rhombohedral ScNa2O6Cl (R-3) | SCAN+rVV10 | mean atomic volume 10 Å³ per atom
InK$_2$TlCl$_4$ (P2/m) | DFT (LDA) | mean atomic volume 29 Å³ per atom
ZnMgO$_2$ (R3m), -0.5% biaxial strain in the (0001) plane | rigid-ion Morse (force field) | mean atomic volume 12 Å³ per atom
Th3P4-type Zr$_3$N$_4$, +0.5% biaxial strain in the (110) plane | PET-OMat-S (machine-learned potential) | mean atomic volume 11 Å³ per atom; vs measured: unstrained Zr3N4 (I-43d): volume = 10.94 Å³/atom (diffraction)
La2Ru3Fe (R-3m) | SevenNet-l3i5 (machine-learned potential) | mean atomic volume 19 Å³ per atom
PtPd$_2$Nb (P4/mmm) | DFT (LDA) | mean atomic volume 15 Å³ per atom
NbTaZr$_2$O$_8$F$_2$ (P2), +0.75% biaxial strain in the (001) plane | r2SCAN+D3(BJ)-ATM | mean atomic volume 13 Å³ per atom
BaCa$_2$PBi (P4mm) | hybrid DFT (HSE06) | mean atomic volume 39 Å³ per atom
NbTa$_2$MoC$_4$ (Pmmm) | SG4 | mean atomic volume 11 Å³ per atom
Ge$_3$Si$_2$ (R-3m) | GFN1-xTB (tight binding) | mean atomic volume 23 Å³ per atom
TiSe2I2 (C2/m) | PET-OMat-S+D3(BJ) (machine-learned potential) | mean atomic volume 29 Å³ per atom
MoGaO$_4$F (P4/nmm) | DFT (PBEsol) | mean atomic volume 13 Å³ per atom
Pt$_2$Nb$_3$Mo$_3$ (R32) | SevenNet-0 (machine-learned potential) | mean atomic volume 17 Å³ per atom
GaAu$_2$Ti$_3$ (P4/mmm) | DFT (LDA) | mean atomic volume 15 Å³ per atom
Hf$_3$Te$_2$SeH$_3$I$_3$ (Cm) | rVV10 | mean atomic volume 23 Å³ per atom
GaIn$_4$P$_3$Sb$_2$ (R3m), at 2 GPa | DFT (PBEsol) | mean atomic volume 27 Å³ per atom